## Nb2VPt (P42/mmc), spins ferromagnetic
HSEsol results
remark: doubtful
mean atomic volume: 15.8 Å³/atom

## Mg2Cu5O7 (Imm2, #44)
PBEsol results
mean atomic volume: 11.3 Å³/atom

## AlB2-type tantalum diboride (P6/mmm, #191)
r2SCAN results
mean atomic volume: 9.1 Å³/atom
measured: volume 8.93 Å³/atom (diffraction)

## ordered Zr0.5Ti0.5O2 (Pmmm, #47), uniaxial [010] strain of -1.2%
SevenNet-l3i5 (machine-learned potential) results
mean atomic volume: 12.0 Å³/atom